Computed values

niobium gallium carbide MAX phase (space group P6_3/mmc, hexagonal) ((10-10) in-plane biaxial strain of +1.6%) was studied in CHGNet 0.3.0 (machine-learned potential), where its atomic volume equals 15 Å3/atom.
HfZr4 (space group Immm, orthorhombic) was studied in r2SCAN meta-GGA, where its atomic volume equals 23 Å3/atom.
NbAuAl (space group P6_3/mmc, hexagonal) was studied in r2SCAN meta-GGA, where its atomic volume equals 17 Å3/atom.
Within r2SCAN meta-GGA, CaMg3O4 (space group Cmmm, orthorhombic) is found to have an atomic volume of 10 Å3/atom.
Within r2SCAN meta-GGA, calcium tungstate (space group I4_1/a, tetragonal) (pressurized to 3 GPa) is found to have an atomic volume of 13 Å3/atom. When CaWO4 (I41/a) at ambient pressure is measured, the volume is 13.04 Å³/atom (298 K, diffraction).
Cd3HgSe4 (space group P3m1, trigonal) was studied in Stillinger-Weber (force field), where its atomic volume equals 28 Å3/atom.
Within r2SCAN meta-GGA, Ca2Cd3Se4Te (space group Cm, monoclinic) (+0.75% [100] uniaxial strain) is found to have an atomic volume of 26 Å3/atom.
Within GGA-PBEsol, Zr5ScRu2Pt4 (space group I4mm, tetragonal) is found to have an atomic volume of 18 Å3/atom.
Within HSE06 hybrid DFT, Pb4CGe3 (space group P-4m2, tetragonal) is found to have an atomic volume of 28 Å3/atom.
Within OFR2, cobalt(II) oxide (space group P4_2/mmc, tetragonal) is found to have an atomic volume of 9 Å3/atom. Experimentally, CoO (Fm-3m) has a volume of 9.65 Å³/atom (diffraction).
GaBN2 (space group Cm, monoclinic) was studied in DFT-LDA, where its atomic volume equals 8 Å3/atom.
Ga4Al3NP6 (space group R3m) was studied in GFN1-xTB (tight binding), where its atomic volume equals 21 Å3/atom.
CoNi7 (space group Cmmm) was studied in r2SCAN+rVV10, where its atomic volume equals 10 Å3/atom.
InZn4Al2 (space group C2/m, monoclinic) was studied in GGA-PBEsol, where its atomic volume equals 17 Å3/atom.
Within HSE06 hybrid DFT, NbHfCN (space group R3m, rhombohedral) is found to have an atomic volume of 11 Å3/atom.
BaAu2Ga (space group R-3m, rhombohedral) was studied in r2SCAN meta-GGA, where its atomic volume equals 26 Å3/atom.
Cd3Be3S2Se4 (space group P3m1, trigonal) was studied in AM05, where its atomic volume equals 21 Å3/atom.
MgCdSeTe (space group R3m, rhombohedral) was studied in GGA-PBEsol, where its atomic volume equals 30 Å3/atom.
niobium monoxide (space group Pm-3m, cubic) (-0.5% [111] uniaxial strain) was studied in HSE12s, where its atomic volume equals 12 Å3/atom. Experiment gives unstrained NbO (Pm-3m) a volume of 12.44 Å³/atom (diffraction).
In4NSbPAs (space group Cm) (+0.75% uniaxial strain along [010]) was studied in HSE06 hybrid DFT, where its atomic volume equals 25 Å3/atom.
Within MACE-MPA-0 (machine-learned potential), Sc2AsO (space group R-3m) is found to have an atomic volume of 16 Å3/atom.
Within HSE06 hybrid DFT, Ba4FeCoO6 (space group C2/m) is found to have an atomic volume of 17 Å3/atom.
ScInS2 (space group R3m, rhombohedral) ((0001) in-plane biaxial strain of -1.2%) was studied in SG4, where its atomic volume equals 21 Å3/atom.
Within GGA-PBEsol, SrMgS2O8 (space group P-3m1) is found to have an atomic volume of 13 Å3/atom.
Within GGA-PBEsol, Ti3Pd3GeSi2 (space group P-62m, hexagonal) is found to have an atomic volume of 15 Å3/atom.
Within rMS-RPBEl, MgCd2F6 (space group P-31m, trigonal) is found to have an atomic volume of 14 Å3/atom.
rocksalt aluminum arsenide (space group Fm-3m, cubic) was studied in PET-MAD-S 1.6 (machine-learned potential), where its atomic volume equals 18 Å3/atom. When AlAs (F-43m) is measured, the volume is 22.67 Å³/atom (diffraction).
Ca3SSe2 (space group P-3m1, trigonal) was studied in optPBE-vdW, where its atomic volume equals 25 Å3/atom.
Ni3In2Ge (space group P6/mmm, hexagonal) was studied in r2SCAN meta-GGA, where its atomic volume equals 16 Å3/atom.
BaAlGaSe4 (space group Ama2) was studied in PET-OMat-S+D3(BJ) (machine-learned potential), where its atomic volume equals 29 Å3/atom.
arsenic sulfoiodide (space group C2/m, monoclinic) was studied in vdW-DF3-opt2, where its atomic volume equals 27 Å3/atom.
Mg2Zn2OTe3 (space group Cm, monoclinic) was studied in GGA-PBEsol, where its atomic volume equals 24 Å3/atom.